Computed values

When Al2 W1 Zn1 (I-4m2) (at 5 GPa) is calculated with DFT (PBEsol), the volume per atom is 14.0 Å³ per atom.
We ran B3LYP on Cu3VS3Se (R3m) (+0.75% uniaxial strain along [11-20]) and found that its volume per atom is 22.3 Å³ per atom.
When Br6 Cs2 Na1 Sb1 (Fm-3m) is calculated with SevenNet-0 (machine-learned potential), the volume per atom is 38.7 Å³ per atom.
We ran PET-OMAD-S (machine-learned potential) on Al3 Ga2 P2 Sb3 (R3m) (at 1.5 GPa) and found that its volume per atom is 24.5 Å³ per atom.
We ran rVV10 on Ga1 In3 Se4 (R3m) (+3% biaxial strain parallel to (0001)) and found that its volume per atom is 30.4 Å³ per atom.
We ran r²SCAN+rVV10 on Ag1 Al1 Cu2 (P4/mmm) and found that its volume per atom is 13.5 Å³ per atom.
We ran MS-PBEl on SrHg2Ga2 (I4/mmm) and found that its volume per atom is 24.2 Å³ per atom.
We ran r2SCAN meta-GGA on Hf4P (Pm-3m) and found that its volume per atom is 22.5 Å³ per atom.
We ran DFT (PBEsol) on Cd2 Hg1 Se6 Zn3 (P3m1) and found that its volume per atom is 25.3 Å³ per atom.
We ran DFT (PBEsol) on Hf2Zr3NbN6 (P-62m) and found that its volume per atom is 11.4 Å³ per atom.
When Ti2IrGe5 (C222) is calculated with TM, the volume per atom is 15.1 Å³ per atom.
When Cr1 Pb2 (P6$_2$22) is calculated with r2SCAN meta-GGA (remark: not the ground state), the volume per atom is 25.9 Å³ per atom.
We ran r²SCAN-L on Pt1 S1 Si1 (Pca2$_1$) (at 15 GPa) and found that its volume per atom is 15.2 Å³ per atom.
We ran DFT (PBEsol) on Ti4TaIr3 (I4/mmm) and found that its volume per atom is 14.9 Å³ per atom.
When Rb2ZrClBr5 (I4mm) is calculated with r2SCAN meta-GGA, the volume per atom is 34.0 Å³ per atom.
We ran DFT (PBEsol) on Fe1 Mg2 (Cmcm) and found that its volume per atom is 17.0 Å³ per atom.
We ran DFT (PBEsol) on Cs4 Li3 Na1 Se4 (I-42m) and found that its volume per atom is 29.1 Å³ per atom.
We ran HSE06 hybrid DFT on Au1 La1 O2 (R-3m) and found that its volume per atom is 19.3 Å³ per atom.
We ran PBEsol+D3 on Ag1 Ba1 Bi1 Sr1 (F-43m) (at 4 GPa) and found that its volume per atom is 29.9 Å³ per atom.
We ran DFT (PBEsol) on Al1 Ga1 In2 P1 Sb3 (P1) and found that its volume per atom is 29.0 Å³ per atom.
We ran vdW-DF2 on tantalum phosphide (I4$_1$md) (-1.6% biaxial strain parallel to (001)) and found that its volume per atom is 16.7 Å³ per atom.
We ran DFT (PBEsol) on B6 Si1 (R-3m) and found that its volume per atom is 9.2 Å³ per atom. In experiments on B6 Si1 (Pm-3m), the volume is 10.06 Å³/atom (diffraction).
When Ga1 In4 P5 (I-4) (uniaxial strain ∥ [100]: -4.5%) is calculated with r2SCAN meta-GGA, the volume per atom is 24.2 Å³ per atom.
We ran DFT-LDA on Sn1 Ti1 Zr2 (P4/mmm) and found that its volume per atom is 19.5 Å³ per atom.